DFT results

| Formula | Symmetry | Case | Method | Remark | Result | experimental value |
|---|---|---|---|---|---|---|
| Sn2SiGeSe6 | No. 4 | - | LDA | - | me* 0.82 m_0 | - |
| hafnium titanate (HfTiO4) | No. 141 | - | PBEsol | - | formation energy -3.31 eV per atom | HfTiO4 (orthorhombic alpha-PbO2 type, disordered, Pbcn): formation enthalpy -2034 kJ/mol (powder, 298 K, oxide-melt solution calorimetry with tabulated oxide enthalpies) |
| RbLaO2 | No. 166 | - | r²SCAN+D3(BJ) | doubtful | hole eff. mass (directional harmonic avg.) 1.294 m_0 | - |
| TiSi3C4 | Amm2 | -2% biaxial strain in the (001) plane | PET-OMat-S (machine-learned potential) | - | directionally averaged lattice thermal conductivity κL at room temperature 106.4 W/mK; mean phonon thermal conductivity κph at room temperature, excluding phonon-isotope scattering 116.9 W/mK | - |